First-principles data

GLLB-SC run on zincblende GaN (110) surface, film thickness 7.9 Å finished: calculated band-gap energy = 3.23 eV; vs measured: bulk GaN (zinc blende, F-43m): band gap = 3.28 eV (direct)
optB88-vdW run on wurtzite InN [P63mc], (10-10) surface, 6.2 Å film finished: calculated band-gap energy = 0.75 eV; vs measured: bulk InN (P63mc): band gap = 0.7 eV (300 K, direct)
DFT (PBE) run on CuPt-ordered InSb0.5As0.5 (11-20) surface, film thickness 9.1 Å finished: calculated band-gap energy = 0.67 eV; vs measured: InSb0.5As0.5 (alloy, zinc blende, F-43m): band gap = 0.11 eV (film, 5 K, magneto-infrared transmission)
DFT (PBEsol) run on Rh2O3 [R-3c], (0001) surface, 9.2 Å film finished: calculated band-gap energy = 0.41 eV; vs measured: bulk Rh2O3 (I, R-3c): band gap = 1.4 eV
vdW-DF-C09 run on LaGa2 intermetallic [Imma] finished: calculated band-gap energy = 0.00 eV; vs measured: LaGa2 (P6/mmm): band gap = 0 eV (a metal, no gap)
DFT (PBEsol) run on ε-Bi2O3 (001) surface [Pccn], film thickness 8.4 Å finished: calculated band-gap energy = 1.71 eV; vs measured: Bi2O3 (phase not stated): band gap = 2.8 eV (n-type electrode)
r2SCAN+rVV10 run on C40 TaSi2 [P6422] finished: calculated band-gap energy = 0.00 eV; vs measured: band gap = 0 eV (a metal, no gap)
PBEsol+D3(BJ) run on Bi4S4ICl3 [Pm] finished: calculated band-gap energy = 1.53 eV
DFT (PBEsol) run on lead cadmium telluride (PbCdTe2) [R-3m], (10-10) surface plane, film thickness 3.9 Å finished: calculated band-gap energy = 0.00 eV
DFT (PBEsol) run on Li3Cl2Br [I4/mmm] finished: calculated band-gap energy = 5.60 eV
rev-vdW-DF2 run on ordered Si2.5Ge1.5C (100) surface [I-4m2], film thickness 7.1 Å finished: calculated band-gap energy = 0.00 eV
HSE06@PBE run on corundum-type Ga2O3 finished: calculated band-gap energy = 4.40 eV; vs measured: band gap = 5.1 eV (α, corundum)
HSE06@PBE run on ordered W0.5Mo0.5S2 [Cm], 2D form, 2 ML finished: calculated band-gap energy = 1.78 eV; vs measured: W0.5Mo0.5S2 (alloy, P63/mmc): band gap = 2.2 eV (1 layer, 300 K, scanning tunnelling spectroscopy)
DFT (LDA) run on scandium thallium selenide (ScTlSe2) [R-3m] finished: calculated band-gap energy = 0.30 eV
HSEsol run on marcasite-type RuSb2 (010) surface, film thickness 16.7 Å (remark: doubtful: the step to a band edge, which was taken from another method's bands, may not hold here) finished: calculated band-gap energy = 0.27 eV; vs measured: bulk RuSb2 (orthorhombic marcasite-type, Pnnm): band gap = 0.29 eV (single crystal, electrical resistivity)
DFT (PBEsol) run on Ni2Ag3 intermetallic [C2/m], (100) surface plane, film thickness 3.8 Å finished: calculated band-gap energy = 0.00 eV